Computed values

crystal; space group; case; functional; remark; highest optical phonon frequency at Γ [cm⁻¹]; lab value
chalcopyrite CuGaSe2; -; pressurized to 2 GPa; SevenNet-l3i5 (machine-learned potential); without LO-TO splitting; 243; CuGaSe2 (chalcopyrite, I-42d) at ambient pressure: highest zone-centre phonon = 273 cm⁻¹ (single crystal, E mode, Raman)
tetragonal In2AlSbAs2; I-4m2, no. 119; -; PET-MAD-S 1.6 (machine-learned potential); without LO-TO splitting; 338; -
rhombohedral TiSiC2; R3m, no. 160; -; optB88-vdW; without LO-TO splitting; 733; -
orthorhombic NbV2W3; Cmmm, no. 65; -; SevenNet-l3i5 (machine-learned potential); without LO-TO splitting; 289; -
Ti2CuAl; P3m1; -; SevenNet-0 (machine-learned potential); without LO-TO splitting; 232; -
w-BN; P6_3mc, no. 186; -; DFT-LDA; without LO-TO splitting; 1135; BN (hexagonal, AA' stacking, P63/mmc): highest zone-centre phonon = 1366 cm⁻¹ (Raman spectroscopy)
trigonal WMoN2; P-3m1, no. 164; -; PET-OMat-S (machine-learned potential); without LO-TO splitting; 567; -
rhombohedral KLi6Sc; R-3m, no. 166; -; PET-OMat-S (machine-learned potential); without LO-TO splitting; 357; -
orthorhombic Pb3CdSeTe3; Pmmm, no. 47; uniaxial strain ε = -3.6% along [010]; DFT (PBEsol); without LO-TO splitting; 125; -
trigonal CaGaGeH; P3m1, no. 156; (0001) in-plane biaxial strain of +2%, no out-of-plane cell relaxation; PET-OMAD-S (machine-learned potential); without LO-TO splitting; 1173; -
tetragonal YPbPS; P4/mmm, no. 123; +1.2% (001) biaxial strain; DFT (PBE); without LO-TO splitting; 199; -
orthorhombic WMo; Cmmm, no. 65; +1% (010) biaxial strain; DFT (PBE); without LO-TO splitting; 235; -
fluorite-type Al2Cu; -; pressurized to 5 GPa; DFT (PBE); without LO-TO splitting; 304; -
rhombohedral ScAlO3; R3c, no. 161; -; DFT (PBEsol); without LO-TO splitting; 700; -
cubic AlN; F-43m, no. 216; -; DFT-LDA; without LO-TO splitting; 668; AlN (F-43m): highest zone-centre phonon = 646 cm⁻¹ (film, infrared spectroscopic ellipsometry)
Sn3N4; I-43d; -; MACE-MPA-0 (machine-learned potential); without LO-TO splitting; 655; -
trigonal K2PtSi2; P-3m1, no. 164; -; PET-MAD-S 1.6 (machine-learned potential); without LO-TO splitting; 664; -
wurtzite InAs; -; -; DFT (PBE); without LO-TO splitting; 203; InAs (P63mc): highest zone-centre phonon = 217.2 cm⁻¹ (nanostructure, 78 K, Raman scattering)
trigonal ScAlB2N4; P3m1, no. 156; -; PET-OMat-S (machine-learned potential); without LO-TO splitting; 1154; -
rhombohedral K2ClBr; R-3m, no. 166; -; DFT (PBEsol); without LO-TO splitting; 148; -
chalcopyrite AgInSe2; I-42d, no. 122; -; PET-OMat-S (machine-learned potential); without LO-TO splitting; 192; highest zone-centre phonon = 219 cm⁻¹ (single crystal, polarised far-infrared reflectivity at room temperature)
wurtzite CdSe; P63mc; +2.25% shear strain between [11-20] and [1-100]; DFT (PBEsol); without LO-TO splitting; 190; -
In4AsSb3; P-4m2; at 2 GPa; DFT (PBE); without LO-TO splitting; 194; -
tetragonal YNbO4; I4_1md, no. 109; -; PET-OMat-S (machine-learned potential); without LO-TO splitting; 774; YNbO4 (M fergusonite (monoclinic), C2/c): highest zone-centre phonon = 832 cm⁻¹ (Raman-active modes only, Raman spectroscopy)